DFT results

PBEsol+D3 run on orthorhombic SiS2 (No. 72) finished: volume = 22.8 Å³/atom; vs observed: volume 24.65 Å³/atom (diffraction)
DFT-PBE run on CdF2 (No. 136) finished: volume = 16.1 Å³/atom; vs observed: CdF2 (Fm-3m): volume 13.03 Å³/atom (diffraction)